First-principles data

L12 Fe3Ga (space group Pm-3m), spins parallel | DFT-PBEsol | lattice constant a: 3.598 Å | density: 8.457 g/cm³ | mean distance to the nearest neighbour: 2.544 Å; vs experimental value: Fe3Ga (Pm-3m): a = 3.679 Å (diffraction)